Calculated properties

Y₂Hf₅Be₁₂ (#166) by r2SCAN => volume 15 Å³ per atom
RbBaBiF₆ (#8) by r2SCAN => volume 19 Å³ per atom
NpPd₂As₂ (#139) by r2SCAN => volume 19 Å³ per atom
BaSbO₃ (#225) by r2SCAN => volume 15 Å³ per atom
Sr₂NiNbO₆ (#87) by r2SCAN => volume 12 Å³ per atom
LaB₂N₃ (#20) by r²SCAN+rVV10 => volume 11 Å³ per atom
PdAu₂TiO₆ (#12) by rev-vdW-DF2 => volume 13 Å³ per atom
rhombohedral SmAlO₃ by r2SCAN => volume 10 Å³ per atom [measured: SmAlO3 (Pnma): volume = 10.46 Å³/atom (diffraction)]
K₂BaV₄N₈ (#99) by r2SCAN => volume 15 Å³ per atom
InHf₃N₂ (#194), spin polarisation off by r2SCAN => volume 15 Å³ per atom
Mg₂PoTe (#156) by r²SCAN+rVV10 => volume 35 Å³ per atom
α-SrUO₄ by PBEsol => volume 13 Å³ per atom